First-principles data

Q: What does DFT (r2SCAN) give for trigonal B3As2Sb in No. 156?
A: The atomic volume is 15.2 Å3/atom.

Task: estimate the r²SCAN+rVV10 result for Y3N2 in C2/m.
Answer: atomic volume 18.3 Å3/atom

Q: What does rVV10 give for SnWS2Se2 in P-6m2?
A: The atomic volume is 22.2 Å3/atom.

Task: estimate the HSEsol result for B2 NiMn.
Answer: atomic volume 12.5 Å3/atom
As measured, it has a volume of 13.23 Å³/atom (diffraction).